DFT results

PBE+U gives cubic perovskite cesium manganese fluoride a B$_{0}$ of 66 GPa. PBE+U predicts that orthorhombic AgCuCoO$_{2}$ (space group Pnma, no. 62) has a ΔH$_{f}$ of -0.8 eV per atom. DFT-PBE gives orthorhombic ordered MgS$_{0.6}$Se$_{0.2}$Te$_{0.2}$ (space group Imm2, no. 44) (remark: doubtful) a harmonic mean of the directional hole effective masses of 0.658 m_e. SevenNet-l3i5 (machine-learned potential) predicts that monoclinic ScCu$_{2}$InO$_{4}$ (space group C2/m, no. 12) (uniaxial strain ε = +3% along [001]) has a volume of 14 Å³ per atom. DFT-PBEsol gives rhombohedral InB$_{3}$N$_{2}$As$_{2}$ (space group R3m, no. 160) (under an applied pressure of 12 GPa) a cell parameter a of 3.174 angstrom, a lattice constant c of 31.42 angstrom, a density of 5.907 g cm⁻³, an avg. NN distance r$_{NN}$ of 1.739 angstrom, a minimum first-shell distance around As of 1.966 angstrom and a maximum first-shell As–neighbour separation r$_{max}$ of 2.007 angstrom. DFT-PBEsol predicts that hexagonal MoRuN$_{2}$ (space group P6$_{3}$/mmc, no. 194) has a volume of 10 Å³ per atom. DFT-PBE gives tetragonal Ba$_{2}$ZrTe$_{4}$ (space group I4/mmm, no. 139) (-1.6% (001) biaxial strain) a strain energy per atom of 4.871 meV/atom and an average in-plane normal stress (+ tensile, − compressive) of -1.257 GPa. DFT-PBE gives trigonal CdZn$_{5}$S$_{6}$ (space group P3m1, no. 156) (+3% (0001) biaxial strain) a computed electronic band gap of 1.5 eV. HSE06@PBE predicts that wurtzite aluminum antimonide (+1% biaxial strain in (0001), no Poisson relaxation) has a computed direct band gap of 1.365 eV. In experiments on unstrained AlSb (F-43m), the smallest direct gap is 2.22 eV. PET-MAD-S 1.6 (machine-learned potential) gives orthorhombic ordered Zn$_{0.75}$Cd$_{0.25}$S$_{0.75}$Se$_{0.25}$ (space group Amm2, no. 38) a ΔH$_{f}$ of -0.9 eV per atom. DFT-PBE gives tetragonal Bi$_{2}$O$_{2}$Se (bismuth oxyselenide) (space group I4/mmm, no. 139) (shear strain of +3% between the [100] and [001] directions) a strain energy per atom of 0.556 meV/atom and a shearing stress of 0.342 GPa. DFT-PBE predicts that Ta2Si2CGe3 (space group Cmm2) (remark: doubtful: it includes the strain energy of another functional's geometry) has a ΔH$_{f}$ of 0.3 eV per atom. TPSS gives orthorhombic ordered Ba$_{0.5}$Ca$_{0.5}$SnO$_{3}$ (space group Amm2, no. 38) (using the BaCaTi$_{2}$O$_{6}$ cell parameters) a harmonic mean of the directional hole effective masses of 1.140 m_e. DFT-PBE predicts that Cs2TlBiBr6 (space group P4/mmm) (P4/mmm order with 33% unlike pairs) has a ΔE relative to the Fm-3m configuration of 77.14 meV/atom. MACE-MPA-0 (machine-learned potential) predicts that rhombohedral Mg$_{6}$CuS$_{7}$ (space group R-3m, no. 166) has a minimum optical phonon frequency ω$_{min}$ at the Γ point (imaginary modes negative) of 23.11 cm-1. DFT-PBE predicts that cubic CuAl (space group Pm-3m, no. 221) has a ΔH$_{f}$ of -0.2 eV per atom. When CuAl (η2, C2/m) is measured, the formation enthalpy is -39.9 kJ/mol, or -0.207 eV/atom. MACE-MPA-0 (machine-learned potential) gives trigonal HfSi$_{2}$C$_{3}$ (space group P3m1, no. 156) a minimum optical phonon frequency ω$_{min}$ at the Γ point (imaginary modes negative) of -33.73 cm-1. DFT-PBE predicts that tetragonal SrPbHf$_{2}$O$_{6}$ (space group P4/mmm, no. 123) (using the SrCaHf$_{2}$O$_{6}$ cell parameters) has a computed electronic band gap of 3.5 eV. DFT-r2SCAN predicts that cubic GeTe (space group Fm-3m) has a VRH Poisson's ratio of 0.164, an isotropic aggregate V$_{P}$ of 4.224 km s⁻¹, a speed of sound (shear waves, polycrystal) of 2.678 km s⁻¹ and an elastic-constant Debye temperature T$_{D}$ of 293.7 K. Experimentally, GeTe (R3m) has a Poisson's ratio of 0.27 (resonant ultrasound spectroscopy at room temperature), a longitudinal speed of sound of 3.3 km/s (polycrystal, resonant ultrasound spectroscopy) and a transverse speed of sound of 1.8 km/s (polycrystal, resonant ultrasound spectroscopy). Experimentally, GeTe (trigonal, distorted NaCl, R3m) has a Debye temperature of 205 K (calorimetric, three-dimensional Debye fit, 50 K to room temperature). DFT-r2SCAN predicts that L12 YAl3 (space group Pm-3m) has a B$_{0}$ of 81 GPa. optB88-vdW gives tetragonal Al$_{3}$PAs$_{2}$ (space group I-4m2, no. 119) a computed direct band gap of 2.027 eV. DFT (LDA) gives trigonal Pb$_{6}$S$_{5}$Se (space group P-3m1, no. 164) an arithmetic mean of the Voigt and Reuss shear moduli of 36.08 GPa, an E$_{VRH}$ of 91.05 GPa, an elastic constant C$_{11}$ of 109.5 GPa, an elastic constant C$_{12}$ of 31.97 GPa, an elastic constant C$_{13}$ of 49.60 GPa and an elastic constant C$_{33}$ of 92.13 GPa. EAM (force field) predicts that TaMo (space group Pm-3m) (+0.5% biaxial strain in the (111) plane) (remark: without LO-TO splitting) has an ω$_{max}$(Γ) of 177 cm-1. PW91 gives rhombohedral MgLa$_{2}$BiO$_{6}$ (space group R-3, no. 148) (under an applied pressure of 12 GPa) a density of states within about 0.2 eV of the Fermi energy of 0.436 states/eV per atom. AM05 predicts that CuF (space group I4/mmm) has a total magnetic moment per atom of 0.0 μB per atom. HSE06@PBE gives perovskite-type rubidium niobate (space group Amm2, no. 38) a computed electronic band gap of 4.0 eV. SevenNet-l3i5 (machine-learned potential) gives monoclinic ordered NiGe$_{0.25}$Si$_{0.75}$ (space group Pm, no. 6) a B$_{0}$ of 173 GPa. DFT-PBEsol predicts that trigonal Hf$_{3}$VC$_{2}$N$_{2}$ (space group P3m1, no. 156) (using the Nb$_{3}$VC$_{2}$N$_{2}$ cell parameters) has a density of states within about 0.2 eV of the Fermi energy of 0.692 states/eV per atom. CHGNet 0.3.0 (machine-learned potential) predicts that monoclinic RuCoNi (space group P2$_{1}$/m, no. 11) (+1% (100) biaxial strain) has a strain energy per atom of 1.513 meV/atom and an average in-plane normal stress (+ tensile, − compressive) of 1.903 GPa. DFT-r2SCAN gives tetragonal ordered Cd$_{0.8}$Zn$_{0.2}$O (space group I4/mmm, no. 139) (remark: doubtful) a density of states within about 0.2 eV of the Fermi energy of 0.021 states/eV per atom. DFT (LDA) gives tetragonal Ca$_{2}$In$_{3}$As$_{3}$ (space group P4mm, no. 99) (uniaxial strain ε = -1% along [110]) a density of states within about 0.2 eV of the Fermi energy of 0.280 states/eV per atom. HSE06@PBE predicts that rhombohedral BaCdSe$_{2}$ (space group R-3m, no. 166) (under an applied pressure of 6 GPa) has a computed direct band gap of 2.270 eV.